Computed values

At the PET-MAD-S 1.6+D3(BJ) (machine-learned potential) level, ordered BiTe0.5Se0.5 (P3m1, No. 156) (uniaxial [1-100] strain of -4.5%) shows a cell volume per atom of 32 Å³ per atom.
Experimentally, YbS (Fm-3m) has a volume of 22.87 Å³/atom (diffraction). At the SevenNet-0 (machine-learned potential) level, rock-salt YbS (Fm-3m) shows a cell volume per atom of 23 Å³ per atom.
According to r²SCAN, Sr2TiSnO6 (P4/mmm, No. 123) (at p = 2 GPa) has a cell volume per atom of 13 Å³ per atom.
According to PBEsol, WAl3 (I4/mmm, No. 139) has a cell volume per atom of 15 Å³ per atom.
When Sr2Mn2O5 (Pbam) is measured, the volume is 12.58 Å³/atom (diffraction). According to PBE, Sr2Mn2O5 (P4/mmm) (no spin) has a cell volume per atom of 12 Å³ per atom.
At the CHGNet 0.3.0+D3(BJ) (machine-learned potential) level, Ba2CaWS6 (I4/m, No. 87) ((100) biaxial strain, ε = +3%) shows a cell volume per atom of 25 Å³ per atom.
Measurements on unstrained TiS2 (P-3m1) find a volume of 19.14 Å³/atom (diffraction). At the GFN1-xTB (tight binding) level, TiS2 (P-3m1) (-1.2% biaxial strain in the (0001) plane) (remark: doubtful: it relaxed to a cell whose proportions differ from the given one's by over 8%) shows a cell volume per atom of 17 Å³ per atom.
When ZnTe (F-43m) is measured, the volume is 28.22 Å³/atom (diffraction). At the LDA level, cubic ZnTe shows a cell volume per atom of 27 Å³ per atom.
According to r²SCAN, Ga2BSb3 (P3m1) (at 1.5 GPa) has a cell volume per atom of 25 Å³ per atom.
Experimentally, unstrained V5B2Si (I4/mcm) has a volume of 11.38 Å³/atom (diffraction). According to PBEsol, V5B2Si (I4/mcm, No. 140) (uniaxial [100] strain of +1.2%) has a cell volume per atom of 11 Å³ per atom.
At the LDA level, ordered Mg0.5Zn0.5O (P3m1, No. 156) ((0001) biaxial strain, ε = +1%) shows a cell volume per atom of 12 Å³ per atom.
At the rigid-ion Morse (force field) level, CaSrTi2O6 (Amm2, No. 38) (remark: doubtful) shows a cell volume per atom of 12 Å³ per atom.